CrCs2F4 (P4/mmm) by r²SCAN+U → volume 24.9 Å³ per atom
Co4F15 (P1) by r²SCAN+U → volume 11.6 Å³ per atom
chalcopyrite NaPN2 (I-42d) by r²SCANh → volume 10.7 Å³ per atom; vs experimental value: volume = 10.78 Å³/atom (diffraction)
iron germanium sulfide (P-42m) by DFT-r2SCAN → volume 20.5 Å³ per atom
ordered Sr0.5Ca0.5O (Fd-3m) by r²SCAN+rVV10 → volume 15.3 Å³ per atom
Fe2MnLi3F12 (P21/c) by r²SCAN+U → volume 10.9 Å³ per atom
Th2TiGeO8 (I-4m2) by DFT-r2SCAN → volume 14.7 Å³ per atom
GaBaSiH (P-3m1) by DFT-r2SCAN → volume 20.9 Å³ per atom; vs experimental value: GaBaSiH (P3m1): volume = 21.11 Å³/atom (diffraction)
BaMgSi2O6 (P4/mmm) by r²SCAN+U → volume 14.7 Å³ per atom
Li4ScCoSn2 (R3m) by DFT-r2SCAN → volume 17.0 Å³ per atom
La2AuN2F (P2/m) by DFT-r2SCAN → volume 19.7 Å³ per atom
Ti6Al2CO (P4/mnc) by DFT-r2SCAN → volume 14.1 Å³ per atom
Pt2AgO5 (C2/c) by DFT-r2SCAN → volume 12.1 Å³ per atom
YLuCl6 (R-3) by r²SCAN+rVV10 → volume 26.6 Å³ per atom
Eu2IBrF2 (P4mm) by r²SCAN+rVV10 → volume 23.2 Å³ per atom
mercury selenide (R-3) by r²SCAN+rVV10 → volume 32.8 Å³ per atom; vs experimental value: HgSe (F-43m): volume = 28.07 Å³/atom (diffraction)
platinum digermanide (Fm-3m) by DFT-r2SCAN → volume 18.1 Å³ per atom; vs experimental value: PtGe2 (Pnnm): volume = 17.39 Å³/atom (diffraction)
Re3Nb3Rb2Te6 (P-6) by DFT-r2SCAN → volume 29.1 Å³ per atom
ZnCu2SrO4 (I4mm) by DFT-r2SCAN → volume 13.0 Å³ per atom
Rb2NaTiF6 (Immm) by r²SCAN+U → volume 15.4 Å³ per atom
TiCu4Se4 (P-43m) by DFT-PBE → volume 20.2 Å³ per atom
Fe2CuNaO4 (Pc) by DFT-r2SCAN → volume 12.3 Å³ per atom
Ni5SrGe3 (Cmcm), no spin by DFT-r2SCAN → volume 15.0 Å³ per atom
MoNaO3 (Pnma) by DFT-r2SCAN → volume 11.3 Å³ per atom
PtPbTe (P213) by DFT-r2SCAN → volume 24.7 Å³ per atom
Ni2CaSi4 (I4/mmm) by DFT-r2SCAN → volume 17.9 Å³ per atom
Nb4Ba3O12 (P4/mmm) by DFT-r2SCAN → volume 14.0 Å³ per atom
CrBa4O5 (P4/nmm) by r²SCAN+U → volume 19.1 Å³ per atom
Au4AlSn5 (P3m1) by DFT-r2SCAN → volume 23.3 Å³ per atom
RbTl5O3 (P31m) by r²SCAN+rVV10 → volume 23.5 Å³ per atom
Cu3CsO2 (P-3m1) by r²SCAN+rVV10 → volume 20.1 Å³ per atom; vs experimental value: volume = 21.65 Å³/atom (diffraction)
Ga2RuNi (Fm-3m) by DFT-PBE → volume 13.2 Å³ per atom